Calculated properties

[SevenNet-0 (machine-learned potential)] B2 PuTe: bulk modulus = 63 GPa; vs experimental value: PuTe (Fm-3m): bulk modulus = 34 GPa (high-pressure X-ray diffraction)
[PET-OMAD-S (machine-learned potential)] AlIn6As5Sb2 (R3m): bulk modulus = 50 GPa
[DFT-r2SCAN] SnHg3S4 (Pm-3m): bulk modulus = 74 GPa
[MACE-MPA-0 (machine-learned potential)] Zn3CdTe4 (P-4m2): bulk modulus = 43 GPa
[PET-OMat-S (machine-learned potential)] Co6Rh (C2/m): bulk modulus = 167 GPa
[MACE-MPA-0 (machine-learned potential)] MnCuZn6 (Fm-3m) (remark: not the ground state): bulk modulus = 89 GPa
[DFT-PBEsol] Al3Ga2InAs6 (P3m1), on the lattice of InGa2Al3P6: bulk modulus = 109 GPa
[SevenNet-l3i5 (machine-learned potential)] PtPb2O2F2 (I4/mmm): bulk modulus = 95 GPa